First-principles data

At the LDA level, cubic titanium osmium germanide TiOs2Ge (space group Fm-3m, No. 225) shows a V/N of 13.8 Å3/atom.
At the HSE06 level, rhombohedral bismuth indium fluoride BiInF6 (space group R-3, No. 148) shows a V/N of 19.8 Å3/atom.
According to r2SCAN, tetragonal Zn2SSe (space group P-4m2, No. 115) has a V/N of 21.1 Å3/atom.
According to r2SCAN, monoclinic Sr2GeS4 (space group P21/m, No. 11) has a V/N of 25.4 Å3/atom.
According to r²SCAN+SOC, orthorhombic intermetallic W3Rh5 (space group Amm2, No. 38) has a V/N of 14.4 Å3/atom.
At the r2SCAN level, monoclinic HgMn3S2Te2 (space group Cm, No. 8) shows a V/N of 26.8 Å3/atom.
At the TM level, tetragonal AlBN2 (space group P-4m2, No. 115) (-0.75% biaxial strain in the (110) plane) shows a V/N of 8.0 Å3/atom.
At the HSE06 level, tetragonal intermetallic Ag2AuIn (space group P4/mmm, No. 123) shows a V/N of 18.5 Å3/atom.
According to r2SCAN, In3B4P4As3 (space group R3m) has a V/N of 18.0 Å3/atom.
At the PET-OMat-S (machine-learned potential) level, tetragonal Na6S2Se (space group I4/mmm, No. 139) shows a V/N of 24.7 Å3/atom.
According to OFR2, trigonal intermetallic Pt3CuAl2 (space group P3m1, No. 156) has a V/N of 14.5 Å3/atom.
At the PET-OMat-S+D3(BJ) (machine-learned potential) level, orthorhombic Zn6SeSTe4 (space group I222, No. 23) (-2.4% biaxial strain in the (010) plane) shows a V/N of 22.5 Å3/atom.
According to r2SCAN, tetragonal calcium yttrium gallium silicide Ca2Y6Ga3Si (space group I4mm, No. 107) has a V/N of 27.5 Å3/atom.
At the r²SCAN+rVV10 level, tetragonal Rb2MnCl5Br (space group I4mm, No. 107) shows a V/N of 26.5 Å3/atom.
At the rev-vdW-DF2 level, TiW2Sb (space group P42/mmc) shows a V/N of 16.9 Å3/atom.
At the PBEsol0 level, rhombohedral BiFeO3 shows a V/N of 12.1 Å3/atom. As measured, it has a volume of 12.46 Å³/atom (298 K, diffraction).
According to PBEsol, cubic perovskite CsMgCl3 has a V/N of 25.4 Å3/atom.
According to PET-MAD-S 1.6 (machine-learned potential), tetragonal cesium zinc fluoride Cs2ZnF4 (space group I4/mmm, No. 139) has a V/N of 18.8 Å3/atom.
At the LDA level, orthorhombic Mg2Cl3Br (space group Pmm2, No. 25) shows a V/N of 24.9 Å3/atom.
According to PET-OMat-S (machine-learned potential), Ca2Fe4B4ON (space group Cmmm) has a V/N of 11.9 Å3/atom.
At the PBEsol0 level, hexagonal CsPbCO3F (space group P-6m2, No. 187) shows a V/N of 17.5 Å3/atom. In experiments on it, the volume is 18.35 Å³/atom (293 K, diffraction).
At the r2SCAN level, rhombohedral lanthanum hafnium nitride LaHfN2 (space group R-3m, No. 166) shows a V/N of 14.3 Å3/atom.
According to r2SCAN, rhombohedral lithium silver chloride Li4AgCl5 (space group R3m, No. 160) (-2% uniaxial strain along [1-100]) has a V/N of 21.4 Å3/atom.
According to vdW-DF3-opt1, orthorhombic N (space group C2221, No. 20) has a V/N of 19.3 Å3/atom.
At the MACE-MPA-0 (machine-learned potential) level, tetragonal TiHfCN (space group P4mm, No. 99) shows a V/N of 11.1 Å3/atom.
At the HSE06 level, HfZr3Ir4As4 (space group P-43m) shows a V/N of 18.9 Å3/atom.
According to r²SCAN+rVV10, orthorhombic radium palladium oxide Ra2PdO3 (space group Immm, No. 71) has a V/N of 18.6 Å3/atom.
At the PET-OMat-S (machine-learned potential) level, monoclinic NaHSe (space group P21/m, No. 11) shows a V/N of 19.9 Å3/atom.
According to LDA, trigonal intermetallic Pd2PtIn3 (space group P-3m1, No. 164) has a V/N of 16.8 Å3/atom.
According to PBEsol, monoclinic strontium palladium platinum arsenide Sr4Pd3PtAs4 (space group C2, No. 5) has a V/N of 22.7 Å3/atom.
At the r2SCAN level, tetragonal rubidium manganese lead sulfide Rb2MnPbS4 (space group I-42m, No. 121) (remark: not the ground state) shows a V/N of 27.5 Å3/atom.
At the r²SCAN+D3(BJ) level, rhombohedral copper tin chloride Cu2SnCl6 (space group R3, No. 146) (+1.5% biaxial strain in the (0001) plane) shows a V/N of 23.4 Å3/atom.